YCoF6 (R-3), on the lattice of InCoF6 by LDA => total magnetic moment per atom 0.50 μB per atom
Gd3Cu2AgO6 (#12) by PBEsol => total magnetic moment per atom 1.75 μB per atom
DyZr2N3 (#164) by PBEsol => total magnetic moment per atom 0.78 μB per atom
FeIr3 (P4/mmm) by r²SCAN => total magnetic moment per atom 0.00 μB per atom
Pd4Ni (#139) by LDA => total magnetic moment per atom 0.37 μB per atom
ordered Co2Si0.5Ge0.5 (#123) by LDA (remark: doubtful) => total magnetic moment per atom 0.25 μB per atom
TiVS2Te2 (#187), using the TiMoS2Te2 cell parameters by rVV10 => total magnetic moment per atom 0.18 μB per atom
tau-manganese aluminum (#123), biaxial ε_∥ = -1.6%, (110) plane by r²SCAN => total magnetic moment per atom 1.33 μB per atom
RhRu (Pm-3m) by HSE06 => total magnetic moment per atom 2.07 μB per atom
hexagonal Mn3Ge (P63/mmc), +2.4% biaxial strain in the (11-20) plane, other dimensions held by r²SCAN => total magnetic moment per atom 2.73 μB per atom [lab value: unstrained Mn3Ge (D0_22, I4/mmm): saturation moment per atom 0.23 μB (298 K, composition Mn3.4Ge)]
CaOsRuO6 (#149) by PBEsol (remark: doubtful) => total magnetic moment per atom 0.00 μB per atom
MnSnF6 (#225) by r²SCAN+SOC (remark: not the ground state) => total magnetic moment per atom 0.62 μB per atom
Ba2LaRuO6 (#148), +2% uniaxial deformation along [0001] by mBJ (remark: not the ground state) => total magnetic moment per atom 0.30 μB per atom
LaMnPb (P4/nmm) by TM (remark: not the ground state) => total magnetic moment per atom 1.29 μB per atom
Pt2NiGa (#123) by optB88-vdW => total magnetic moment per atom 0.16 μB per atom
MnRu2Bi (#225), using the MnRu2Sb cell parameters by optB86b-vdW+SOC => total magnetic moment per atom 1.01 μB per atom
nickel germanate (#227), biaxial ε_∥ = +2%, (001) plane by HSE06 => total magnetic moment per atom 0.57 μB per atom
LaCo2As2 (#69) by PBEsol+SOC => total magnetic moment per atom 0.34 μB per atom [lab value: LaCo2As2 (I4/mmm): net moment 0.176 μB/atom (with 1.98 Co atoms per formula unit, at 10 K, from the magnetisation in a field, on a polycrystal)]
Co3Al2 (#166) by PBEsol => total magnetic moment per atom 0.51 μB per atom
rhombohedral nickel trifluoride (#167) by rMS-RPBEl => total magnetic moment per atom 0.25 μB per atom
1T-vanadium diselenide, biaxial ε_∥ = +1.6%, (0001) plane by r²SCAN+D3(BJ) => total magnetic moment per atom 0.36 μB per atom
VW2S4 (#12) by HSE06 => total magnetic moment per atom 0.43 μB per atom
LuMnNO (#123) by PBEsol (remark: not the ground state) => total magnetic moment per atom 1.12 μB per atom
Mn3PtC (#115), using the Mn3PtN cell parameters by PBEsol => total magnetic moment per atom 0.00 μB per atom
Fe5Si (#65) by r²SCAN+rVV10 => total magnetic moment per atom 2.10 μB per atom
HfFe5 (#65) by revTPSS => total magnetic moment per atom 1.72 μB per atom
FeAu3 (I4/mmm) by HSE06 => total magnetic moment per atom 0.89 μB per atom [lab value: FeAu3 (alloy, Fm-3m): saturation moment per atom 0.725 μB]
BaMnZnF6 (P312) by PBEsol+SOC => total magnetic moment per atom 0.56 μB per atom
La2GaFeO6 (#148) by HISS (remark: not the ground state) => total magnetic moment per atom 0.50 μB per atom
CoV (#221) by PBEsol => total magnetic moment per atom 0.91 μB per atom
GdLaO2 (#12) by optPBE-vdW => total magnetic moment per atom 1.68 μB per atom
Na2MoOF5 (I4mm) by BEEF-vdW => total magnetic moment per atom 0.11 μB per atom